Computed values

1. Cu2SiTe2Se (Cmc21): r2SCANh computed band gap Eg 1.05 eV
2. Ta16PbSr7O48 (Cm), (010)-oriented surface: DFT-r2SCAN surface energy per unit area 1.27 J/m^2
3. Zn2GeO4 (R-3): DFT-HSE06 computed smallest valence-to-conduction band separation at the same k-point 4.07 eV, computed band gap in the presence of spin-orbit coupling 4.07 eV [experimental value: band gap 4.68 eV, band gap 4.4 eV (powder, diffuse reflectance)]
4. alpha-Ti3SiC2, (10-10)-oriented surface: RPBE E_ads(H) from RPBE 0.03 eV